Calculated properties

IrFeO₄ (space group No. 109) was studied in GGA-PBEsol, where its magnetization M equals 0.00 μ_B/atom.
Within GGA-PBEsol, UCoAl4 (space group P-62m) (+1% uniaxial strain along [0001]) is found to have an electronic density of states near the Fermi level (within about 0.4 eV) of 1.163 states/eV per atom, a DOS spin polarization near EF of 45.37 %, a largest local spin magnetic moment μ_spin of 1.402 μ_B, a strain energy Es of 0.865 meV/atom and an axial stress under uniaxial loading (tensile positive) of 1.691 GPa.
C7H5BrS2 (space group P21) was studied in HSE06+D3(BJ) (remark: doubtful: it includes the strain energy of another functional's geometry), where its E_form equals 0.09 eV/atom.
Sn₃S₄Te₂ (space group No. 156) (+1% biaxial strain in the (0001) plane) was studied in r2SCAN+D3(BJ), where its mean atomic volume equals 26.2 Å³ per atom.
Within HSE, Co₄Ir₂MoNb (space group No. 38) (remark: doubtful) is found to have an E_form of -0.23 eV/atom.
Within GGA-PBEsol, ZnCu₄Zr (space group No. 216) is found to have a bulk modulus B of 152 GPa.
Ga₂LaSi₂ (space group No. 164) was studied in r²SCAN (remark: doubtful: two programs disagree under PBEsol), where its mean atomic volume equals 21.8 Å³ per atom.
InHgAsSe (space group No. 160) (+2.25% shear strain between [1-100] and [11-20]) was studied in GGA-PBEsol, where its strain energy Es equals 1.001 meV/atom and its τ_shear equals 0.513 GPa.
Within PET-OMat-S (machine-learned potential), NbLuSe₄ (space group No. 15) (-1% biaxial strain in the (001) plane) is found to have a mean atomic volume of 24.1 Å³ per atom.
C₉H₈BrNO (space group No. 2) was studied in rVV10, where its mean atomic volume equals 10.0 Å³ per atom. Experiment gives C9H8BrNO (P-1) a volume of 10.67 Å³/atom (298 K, diffraction).
Within HSE, Zn4S2SeTe (space group P3m1) is found to have a calculated minimum direct energy gap of 1.401 eV.
Within GGA-PBEsol, NaBiW2S8 (space group C2/m) is found to have a mean atomic volume of 22.2 Å³ per atom.
Within GGA-PBEsol, KLiTlAs (space group R3m) (on the lattice of KLiTlSb) is found to have a calculated minimum direct energy gap of 0.946 eV.
Within v2-sregTM, potassium thioarsenate (K₃AsS₄) (space group No. 217) (on the lattice of Rb3AsS4) is found to have a directional harmonic mean hole mass ⟨1/mh*⟩⁻¹ of 1.824 mₑ.
Within r2SCAN+D3(BJ), carbon dioxide-III (space group No. 64) is found to have a CBM effective mass of 0.71 mₑ.
PbCu₆O₈ (space group No. 225) (at 6 GPa) was studied in r²SCAN, where its a equals 9.127 Å, its density equals 6.260 g/cm3, its nearest-neighbor distance averaged over all atoms equals 1.922 Å and its Pb-site bond length averaged over the 8 nearest neighbours equals 2.278 Å. In the lab, PbCu6O8 (murdochite, Fm-3m) at ambient pressure shows a = 9.21 Å and a density of 6.1 g/cm³ (calculated from unit cell, X-ray).
C2H6Se6 (space group P21/c) (at 2 GPa) was studied in HSE06+D3(BJ), where its calculated minimum direct energy gap equals 0.493 eV.
CdMg₂O₃ (space group No. 10) was studied in r2SCAN-L, where its calculated minimum direct energy gap equals 2.050 eV.
Bi₄Cu₂Mg₂Ba₃ (space group No. 164) (+2% biaxial strain in the (0001) plane) was studied in r²SCAN, where its mean atomic volume equals 33.1 Å³ per atom.
In₂Ba (space group No. 191) was studied in SG4, where its lowest zone-center optical phonon frequency (negative if imaginary) equals 36.72 1/cm.
Within r²SCAN, higher manganese silicide Mn₄Si₇ (+0.8% uniaxial strain along [001]) is found to have a directional harmonic mean hole mass ⟨1/mh*⟩⁻¹ of 1.986 mₑ, a strain energy Es of 0.845 meV/atom and an axial stress under uniaxial loading (tensile positive) of 2.913 GPa.
Mn2AlInN (space group P4/mmm) was studied in SevenNet-l3i5 (machine-learned potential), where its Voigt–Reuss–Hill shear modulus equals 25.16 GPa, its VRH Young's modulus equals 69.79 GPa, its C11 equals 199.7 GPa, its C12 equals 136.2 GPa, its C13 equals 62.30 GPa and its C33 equals 102.5 GPa.
Within HSE06+D3(BJ), XeC₂O₄F₂ (space group No. 12) (-1.5% biaxial strain in the (100) plane) is found to have a calculated bandgap of 5.50 eV.
TiW₂S₆ (space group No. 187) was studied in LAK (remark: doubtful: it includes the strain energy of another functional's geometry), where its E_form equals -1.00 eV/atom.
Within r²SCAN, TiHf₃Ca₄O₁₁ (space group No. 6) is found to have a mean distance between the Ca site and its first-shell neighbors of 2.406 Å.
D022 InPd₃ (-3% biaxial strain in the (001) plane) was studied in GGA-PBEsol, where its mean atomic volume equals 15.4 Å³ per atom.
Within HSE06+D3(BJ), C₉H₇As₃ (space group No. 2) is found to have a calculated bandgap of 1.34 eV.
SnIn₂C (space group No. 194) was studied in GGA-PBEsol, where its mean atomic volume equals 19.5 Å³ per atom.
KNp2Te6 (space group Immm) was studied in DFT-LDA, where its magnetization M equals 0.72 μ_B/atom.
Cu₉Ag₂ZnNi₃ (space group No. 8) was studied in PET-OMat-S (machine-learned potential), where its mean atomic volume equals 12.5 Å³ per atom.
Within r²SCAN, BeSnS₂ (space group No. 166) (at 1.5 GPa) is found to have an a of 3.561 Å, a length of lattice vector c of 19.22 Å, a density of 4.528 g/cm3 and a nearest-neighbor distance averaged over all atoms of 2.505 Å.
Within HSE12, PtSn4 (space group Ccce) (+0.5% uniaxial strain along [100]) is found to have an electronic density of states near the Fermi level (within about 0.2 eV) of 0.211 states/eV per atom, a strain energy Es of 0.243 meV/atom and an axial stress under uniaxial loading (tensile positive) of 0.727 GPa.